DFT results

Formula  Space group  Case  Theory  Remark  Result  measured
monoclinic RhSnTe  No. 14  under biaxial strain of -3% in the (010) plane  GGA-PBEsol  -  strain energy 27.11 meV/atom; half-trace of the in-plane stress tensor (compression negative) -6.762 GPa  -
tetragonal Na2SnBrI3  No. 107  under an applied pressure of 3 GPa  HSE06 hybrid DFT  -  volume change -15.39 %  -
tetragonal LaCuOTe  No. 129  -  SCAN+rVV10  -  hole effective mass (harmonic mean over directions) 0.455 m_e  -
monoclinic FeAlO4  No. 14  -  MACE-MPA-0 (machine-learned potential)  not the ground state  lowest zone-center optical phonon frequency (negative if imaginary) 124.2 cm⁻¹  -
Cd4SeS3  Cmmm  -  HSE12  -  calculated direct band gap 1.125 eV  -
C3H12InN  R3m  at 3 GPa  PBEsol+D3(BJ)+SOC  doubtful  hole effective mass (harmonic mean over directions) 1.090 m_e  -
cubic Rb3CoH6  No. 225  -  r2SCAN meta-GGA  -  G_Hill 16.36 GPa; polycrystalline Young's modulus (Hill) 40.62 GPa; elastic stiffness coefficient c11 53.41 GPa; elastic stiffness coefficient c12 12.60 GPa; elastic stiffness coefficient c44 14.11 GPa  -
rhombohedral Nb2Fe3Sn2  No. 160  -  WC  -  calculated direct band gap 0.646 eV  -
orthorhombic ZrO2  No. 61  -  TPSS  doubtful: it includes the strain energy of another functional's geometry  formation energy from the elements -3.46 eV per atom  ZrO2 (monoclinic, P21/c): formation enthalpy -263.1 kcal/mol (298 K)
half-Heusler YNiBi  -  under biaxial strain of -2% in the (001) plane  PET-OMat-S+D3(BJ) (machine-learned potential)  -  strain energy 11.92 meV/atom; half-trace of the in-plane stress tensor (compression negative) -4.533 GPa  -
CsVAs2O7  C2  +1.5% biaxial strain in the (010) plane  HSE06 hybrid DFT  -  calculated bandgap 3.31 eV  -
tetragonal FeCo2Ni  No. 119  -  r2SCAN meta-GGA  -  mean density of states in a window of roughly ±0.2 eV centred on EF 0.695 states/eV per atom; average vF 4.041 10⁵ m/s; spin polarization P close to the Fermi level -62.58 %; largest local spin magnetic moment μ_spin 2.952 μ_B; orbital moment of the most magnetic element 0.053 μ_B  -
HgTe  P42/mnm  -  AM05  doubtful: it includes the strain energy of another functional's geometry  formation energy from the elements -0.14 eV per atom  HgTe (F-43m): formation enthalpy -7.6 kcal/mol (298 K)
rhombohedral ScSiO  No. 166  -  MACE-MPA-0 (machine-learned potential)  -  lowest zone-center optical phonon frequency (negative if imaginary) 128.5 cm⁻¹  -
hexagonal BN  -  under biaxial strain of -3% in the (0001) plane  rev-vdW-DF2  -  calculated direct band gap 3.767 eV  BN (hexagonal (h-BN), P63/mmc): smallest direct gap 6.4 eV (film, 300 K, photocurrent spectroscopy)
Ge2H2Cl4  P21/c  -  B3PW91  -  calculated bandgap 5.70 eV  -
hexagonal VMoN2  No. 187  -  PET-OMat-S (machine-learned potential)  -  G_Hill 195.5 GPa; polycrystalline Young's modulus (Hill) 493.7 GPa; elastic stiffness coefficient c11 591.7 GPa; elastic stiffness coefficient c12 194.4 GPa; elastic stiffness coefficient c13 204.4 GPa; elastic stiffness coefficient c33 752.7 GPa  -
chalcopyrite AgGaTe2  -  +1% [110] uniaxial strain  CAM-B3LYP  -  calculated direct band gap 3.434 eV  unstrained AgGaTe2 (chalcopyrite, I-42d): band gap 1.32 eV (298 K, direct)
tetragonal RuTiTaO6  No. 102  under biaxial strain of -1% in the (001) plane  PET-OMat-S (machine-learned potential)  -  atomic volume 11.1 Å³ per atom  -
orthorhombic In4AlP4Sb  No. 44  under an applied pressure of 1 GPa  MGGAC  doubtful  hole effective mass (harmonic mean over directions) 0.297 m_e  -
rhombohedral Co4Pd  No. 166  -  MACE-MPA-0 (machine-learned potential)  -  G_Hill 92.85 GPa; polycrystalline Young's modulus (Hill) 238.6 GPa; elastic stiffness coefficient c11 335.0 GPa; elastic stiffness coefficient c12 133.3 GPa; elastic stiffness coefficient c13 93.21 GPa; elastic stiffness coefficient c33 353.8 GPa  -
monoclinic Ge2H12B2N2  No. 14  under an applied pressure of 2 GPa  evGW0@PBEsol  -  calculated direct band gap 5.807 eV  -
tetragonal W3GeSi5  No. 107  -  MVS  -  mean density of states in a window of roughly ±0.2 eV centred on EF 0.075 states/eV per atom  -
tetragonal ordered CdSe0.5Te0.5  No. 115  +3% [100] uniaxial strain  PBEsol+D3(BJ)  -  atomic volume 30.0 Å³ per atom  -